First-principles data

| Compound | Symmetry | Case | Theory | Remark | Result | lab value |
|---|---|---|---|---|---|---|
| HfSn2S4Se2 | No. 12 | using the Sn2PtS4Se2 cell parameters | DFT (LDA) | - | density of states N(E) averaged over approximately EF ± 0.2 eV 0.097 states/eV per atom | - |
| Ti2ZrRuN4 | P-6m2 | - | HISS | - | density of states N(E) averaged over approximately EF ± 0.2 eV 0.278 states/eV per atom | - |
| UGe2 | No. 65 | under biaxial strain of +3% in the (100) plane | DFT-r2SCAN | - | density of states N(E) averaged over approximately EF ± 0.2 eV 0.953 states/eV per atom; spin polarization P close to the Fermi level 47.68 %; maximum local spin moment 2.106 μB | unstrained UGe2 (orthorhombic, Cmmm): ordered moment = 1.4 μB (for U, quoted from earlier experiment) |
| In2AgMnTe4 | No. 121 | under biaxial strain of -1.5% in the (001) plane | DFT (LDA) | - | density of states N(E) averaged over approximately EF ± 0.2 eV 0.359 states/eV per atom; spin polarization P close to the Fermi level -73.08 %; maximum local spin moment 4.272 μB | - |
| AuMo4GeC2 | No. 187 | - | DFT-r2SCAN | - | density of states N(E) averaged over approximately EF ± 0.2 eV 0.532 states/eV per atom | - |
| Cu6TaTi2 | No. 191 | - | vdW-DF-cx | - | density of states N(E) averaged over approximately EF ± 0.2 eV 0.503 states/eV per atom | - |
| ordered Ba0.5Sr0.5RhO3 | No. 156 | +3.6% (0001) biaxial strain, out-of-plane dimension fixed | r2SCAN-L | - | density of states N(E) averaged over approximately EF ± 0.2 eV 0.645 states/eV per atom; ΔE vs. the undeformed cell 15.08 meV/atom; ⟨σ∥⟩ (tension positive) 4.726 GPa | - |
| Pt7Rh2 | No. 162 | - | MS-PBEl | - | density of states N(E) averaged over approximately EF ± 0.2 eV 1.763 states/eV per atom | - |
| CdCu2GeSe2Te2 | No. 42 | under uniaxial strain of -0.8% in the [100] direction | DFT-PBEsol | - | density of states N(E) averaged over approximately EF ± 0.2 eV 0.064 states/eV per atom; ΔE vs. the undeformed cell 0.318 meV/atom; uniaxial stress (+ tensile, − compressive) -0.487 GPa | - |
| alpha-MoB | - | under uniaxial strain of +2% in the [001] direction | DFT (LDA) | - | density of states N(E) averaged over approximately EF ± 0.2 eV 0.345 states/eV per atom | - |
| TaZrSc2N4 | No. 10 | under uniaxial strain of +0.75% in the [001] direction | DFT-PBEsol | - | density of states N(E) averaged over approximately EF ± 0.2 eV 0.275 states/eV per atom; ΔE vs. the undeformed cell 0.725 meV/atom; uniaxial stress (+ tensile, − compressive) 2.945 GPa | - |
| Ti3SnC2Se2 | No. 156 | - | DFT-r2SCAN | - | density of states N(E) averaged over approximately EF ± 0.2 eV 0.372 states/eV per atom | - |
| Mo2RuSi2 | No. 12 | - | DFT-PBEsol | - | density of states N(E) averaged over approximately EF ± 0.2 eV 0.709 states/eV per atom | - |
| AlV3 | No. 194 | - | DFT-PBEsol | doubtful: the average over energy may be far from the value at the Fermi level itself, and can even change the other way | density of states N(E) averaged over approximately EF ± 0.2 eV 1.574 states/eV per atom | - |
| Mo4Ti3 | No. 139 | - | r2SCAN+SOC | - | density of states N(E) averaged over approximately EF ± 0.2 eV 0.998 states/eV per atom | - |
| NbSc2B6 | No. 191 | +1.8% shear deformation between [11-20] and [1-100] | DFT-PBEsol | - | density of states N(E) averaged over approximately EF ± 0.2 eV 0.181 states/eV per atom; ΔE vs. the undeformed cell 2.534 meV/atom; τ_shear 4.834 GPa | - |
| AuGeSb | No. 216 | under uniaxial strain of +3% in the [110] direction | DFT-PBEsol | - | density of states N(E) averaged over approximately EF ± 0.2 eV 0.281 states/eV per atom; mean Fermi velocity ⟨vF⟩ 7.629 10⁵ m/s; ΔE vs. the undeformed cell 2.721 meV/atom; uniaxial stress (+ tensile, − compressive) 1.367 GPa | - |
| InZn2Sb2 | No. 139 | +2.4% (110) biaxial strain, out-of-plane dimension fixed | DFT-PBEsol | - | density of states N(E) averaged over approximately EF ± 0.2 eV 0.336 states/eV per atom; ΔE vs. the undeformed cell 5.767 meV/atom; ⟨σ∥⟩ (tension positive) 1.517 GPa | - |
| Pb2NiPdLa2 | No. 187 | - | DFT-PBEsol | - | density of states N(E) averaged over approximately EF ± 0.2 eV 0.635 states/eV per atom; GH 28.54 GPa; E_Hill 75.80 GPa; elastic modulus C11 139.6 GPa; elastic modulus C12 94.22 GPa; elastic modulus C13 53.23 GPa | - |
| YPd5Al4 | P4/mmm | on the lattice of ScPd5Al4 | LDA (VWN) | doubtful | density of states N(E) averaged over approximately EF ± 0.2 eV 0.380 states/eV per atom | - |
| Zr2NbSi2 | P4/mbm | -2.4% uniaxial strain along [110] | DFT-PBEsol | - | density of states N(E) averaged over approximately EF ± 0.2 eV 0.412 states/eV per atom; ΔE vs. the undeformed cell 9.101 meV/atom; uniaxial stress (+ tensile, − compressive) -6.764 GPa | - |
| Ta2PdSe6 | No. 12 | - | optPBE-vdW | - | density of states N(E) averaged over approximately EF ± 0.2 eV 0.508 states/eV per atom | - |
| mitrofanovite Pt3Te4 | R-3m | at 1 GPa | DFT-PBEsol | - | density of states N(E) averaged over approximately EF ± 0.2 eV 0.319 states/eV per atom | - |
| 1T-TiSe2 | - | - | MS2 | - | density of states N(E) averaged over approximately EF ± 0.2 eV 0.218 states/eV per atom; mean Fermi velocity ⟨vF⟩ 3.263 10⁵ m/s | - |